Crystal	Symmetry	Case	Functional	Remark	Result	measured
Cd4SSeTe2	P3m1	ordered P3m1 structure with 10% unlike-atom pairs	HSE06	-	theoretical electronic band gap 0.93 eV	-
FeSbS2Te2	P-6m2	-	SCAN	-	theoretical electronic band gap 0.00 eV	-
InSr3	Fm-3m	-	r2SCAN	-	N(E) within ~0.2 eV of EF 0.699 states/eV per atom; Fermi-surface average of vF 3.960 10⁵ m/s	-
SnCSi6	R3m	-	PET-OMAD-S (machine-learned potential)	-	bulk modulus B0 95 GPa	-
VTiNb2O8	Pmmm	-	PBE	-	volume 11.3 A^3/atom	-
NiFeS2	Fd-3m	-	PET-OMat-S (machine-learned potential)	-	wavenumber of the lowest-lying optical phonon at the Brillouin zone centre (negative if imaginary) -99.68 cm-1	-
TaYO4	P-4m2	-	PBEsol	doubtful	CBM effective mass 0.66 m_e	-
HfW2CN2	I4/mmm	-	PBEsol	-	N(E) within ~0.2 eV of EF 0.465 states/eV per atom	-
MoSeTe	P-6m2	(0001)-plane biaxial strain: -2%	LDA	-	volume 20.8 A^3/atom	-
MgPbO2	P4mm	-	SCAN	doubtful: it includes the strain energy of another functional's geometry	ΔHf -1.87 eV per atom	-
La2O3	P6/mmm	-	MACE-MPA-0 (machine-learned potential)	-	ΔHf -3.36 eV per atom	La2O3 (P-3m1): formation enthalpy = -3.717 eV/atom (298 K, combustion calorimetry)
PtFe	R-3m	-3% biaxial strain in the (0001) plane, other dimensions held	MEAM (force field)	not the ground state	energy difference ΔE with respect to the unstrained lattice 45.49 meV atom⁻¹; average in-plane stress (tensile positive) -19.69 GPa	-
GaInSe2	P4/mmm	-	PET-OMAD-S (machine-learned potential)	-	wavenumber of the lowest-lying optical phonon at the Brillouin zone centre (negative if imaginary) 42.87 cm-1	-
GaIn6PAs6	R3m	-	r2SCAN	-	ΔHf -0.37 eV per atom	-
Nb2Pd3Se8	Pbam	(001)-plane biaxial strain: -1%	PET-MAD-S 1.6 (machine-learned potential)	-	energy difference ΔE with respect to the unstrained lattice 0.581 meV atom⁻¹; average in-plane stress (tensile positive) -0.400 GPa	-
Mn4PbBa3O12	P-3m1	-	PET-OMat-S (machine-learned potential)	not the ground state	second-order elastic constant C44 51.60 GPa	-
alpha-MoSi2	I4/mmm	-	PET-MAD-S 1.6 (machine-learned potential)	without LO-TO splitting	top zone-centre optical mode 424 cm-1	highest zone-centre phonon = 440 cm⁻¹ (Raman scattering)
SnTiS4	Pc	(001)-plane biaxial strain: +1.2%	PBEsol	-	energy difference ΔE with respect to the unstrained lattice 1.228 meV atom⁻¹; average in-plane stress (tensile positive) 1.073 GPa	-
α-BiB3O6	-	+2.25% (100) biaxial strain, out-of-plane dimension fixed	PBEsol	-	CBM effective mass 0.97 m_e	-
Pd2CoFe	Fm-3m	-	PBEsol	doubtful	N(E) within ~0.2 eV of EF 1.571 states/eV per atom; Fermi-surface average of vF 2.150 10⁵ m/s; spin polarisation near the Fermi level -86.38 %	-
Hf3ZrC2N2	Pm	+0.5% uniaxial strain along [001]	vdW-DF-cx	-	N(E) within ~0.2 eV of EF 0.247 states/eV per atom	-
WMoSeSTe2	P3m1	+0.8% uniaxial strain along [11-20]	LDA	-	theoretical electronic band gap 0.47 eV	-
GaBN2	P-62m	at 1 GPa	rev-vdW-DF2	-	volume 11.2 A^3/atom	-
BiAl2PO8	P222	-	PBE+D3(BJ)	-	volume 15.5 A^3/atom	-